Computed values

Co3IrPt4Si4 in I-42m, tetragonal by DFT-r2SCAN → V/N 13.2 Å3/atom
HgC4N2H4Br2 in C2/m, monoclinic by DFT-r2SCAN (remark: doubtful) → V/N 15.1 Å3/atom; vs experiment: volume = 14.24 Å³/atom (100 K, diffraction)